Calculated properties

Compound & Symmetry & System & Theory & Remark & Result & lab value \\
\hline
vacancy-ordered double perovskite cesium hexachloropalladate & Fm$\bar{3}$m, no. 225 & - & r2SCAN meta-GGA & - & electron effective mass 1.14 m_e & - \\
Na$_2$CO$_3$ (disodium carbonate) & C2/m, no. 12 & +3% biaxial strain in the (010) plane & PET-OMAD-S+D3(BJ) (machine-learned potential) & - & energy relative to the unstrained cell 5.560 meV/atom; mean in-plane stress, positive in tension 2.468 GPa & - \\
WMo2Si6 & C222 & - & HSE06 hybrid DFT & doubtful: the step to a band edge, which was taken from another method's bands, may not hold here & calculated band gap 0.4 eV & - \\
cobalt nickel silicide CoNi$_3$Si$_8$ & C2/m, no. 12 & -1% uniaxial strain along [010] & DFT (PBE) & - & density of states within about 0.4 eV of the Fermi level 0.221 states/eV per atom; energy relative to the unstrained cell 0.782 meV/atom; uniaxial stress, positive in tension -1.751 GPa & - \\
spinel iron thiochromite & - & at 8 GPa & DFT (PBE) & - & density of states within about 0.4 eV of the Fermi level 0.487 states/eV per atom; spin polarisation near the Fermi level 75.70 %; largest spin moment on one atom 2.734 μB & FeCr2S4 (Fd-3m) at ambient pressure: ordered moment = 3.69 μB (for Fe, 4 K, neutron powder diffraction) \\
PdCrAsO4 & C2/c & - & PBE+U & - & magnetic moment 0.0 μB/atom & - \\
gallium aluminum nitride GaAlN$_2$ & C2/m, no. 12 & - & PET-MAD-S 1.6 (machine-learned potential) & - & volume 9 Å³/atom & - \\
indium thallium gallium selenide InTl$_2$GaSe$_4$ & P2/m, no. 10 & - & PET-OMat-S (machine-learned potential) & - & formation energy -0.5 eV/atom & - \\
AgCrS2 & R3m & -3% biaxial strain in the (0001) plane & DFT (PBEsol) & - & largest spin moment on one atom 2.779 μB; energy relative to the unstrained cell 12.89 meV/atom; mean in-plane stress, positive in tension -3.963 GPa & unstrained AgCrS2 (R3m): ordered moment = 2.66 μB (for Cr, 1.5 K, neutron powder diffraction) \\
indium aluminum phosphide InAl$_5$P$_6$ & P3m1, no. 156 & - & DFT (PBEsol) & - & formation energy -0.5 eV/atom & - \\
KCdSb & P4/nmm & -3% biaxial strain in the (001) plane & B3LYP & - & calculated smallest direct gap 0.907 eV & - \\
high-temperature Ru$_2$Ge$_3$ & - & -0.75% biaxial strain in the (001) plane & SevenNet-0 (machine-learned potential) & - & volume 16 Å³/atom & unstrained Ru2Ge3 (P-4c2): volume = 14.76 Å³/atom (diffraction) \\
LaScO$_3$ (lanthanum scandium oxide) & P3m1, no. 156 & at 3 GPa & DFT (PBEsol) & - & lattice constant a 3.663 Å; lattice constant c 5.698 Å; density 5.814 g/cm³; mean distance to the nearest neighbour 2.172 Å; shortest distance from La to its first shell of neighbours 2.315 Å; longest distance from La to its first shell of neighbours 2.685 Å & LaScO3 (perovskite, Pnma) at ambient pressure: density = 5.786 g/cm³ (from unit-cell volume) \\
Pb$_2$ZrTiO$_6$ (lead zirconate titanate 50/50) & R3m, no. 160 & - & SevenNet-l3i5 (machine-learned potential) & - & energy relative to the Amm2 structure 0.04 meV/atom & - \\
Na$_4$B$_2$O$_5$ & C2/c, no. 15 & +1% biaxial strain in the (100) plane & DFT (PBE) & - & lowest optical phonon at the zone centre (negative if imaginary) 74.99 cm⁻¹; mean electronic relative permittivity 2.429; long-wavelength refractive index (mean over directions) 1.559 & - \\
TaMo & Pm-3m & - & EAM (force field) & - & volume 17 Å³/atom & - \\
Lu$_4$ScGaAl$_2$O$_{12}$ & R3, no. 146 & - & r2SCAN+rVV10 & - & volume 11 Å³/atom & - \\
ruthenium tantalum oxide RuTa$_3$O$_8$ & R$\bar{3}$, no. 148 & - & vdW-DF2 & - & formation energy -2.6 eV/atom & - \\
gallium aluminum arsenide Ga$_2$AlAs$_3$ & P3m1, no. 156 & - & DFT-LDA & - & calculated smallest direct gap 0.781 eV & - \\
titanium molybdenum selenide TiMoSe$_4$ & P$\bar{6}$m2, no. 187 & -1.5% uniaxial strain along [0001] & PBE+D3(BJ) & - & lattice constant a 3.359 Å; lattice constant c 12.31 Å; density 6.343 g/cm³; mean distance to the nearest neighbour 2.537 Å; shortest distance from Mo to its first shell of neighbours 2.540 Å; longest distance from Mo to its first shell of neighbours 2.540 Å & - \\
rock-salt lanthanum monoantimonide & - & - & DFT (PBEsol) & - & density 6.447 g/cm³; mean distance to the nearest neighbour 3.226 Å; lattice constant a 6.452 Å; mean distance from the La site to its 6 nearest neighbours 3.226 Å & a = 6.49 Å (rock salt) \\
Li$_2$BeSiO$_4$ (lithium beryllium silicate) & Pc, no. 7 & +2.25% uniaxial strain along [010], other dimensions held & CHGNet 0.3.0+D3(BJ) (machine-learned potential) & - & energy relative to the unstrained cell 2.154 meV/atom; uniaxial stress, positive in tension 3.457 GPa & - \\
VCuCl$_2$F & C2/m, no. 12 & at 6 GPa & optB88-vdW+U & - & magnetic moment 0.0 μB/atom & - \\
Mg3Zn5O8 & Pm & - & DFT (PBE) & - & formation energy -1.9 eV/atom & - \\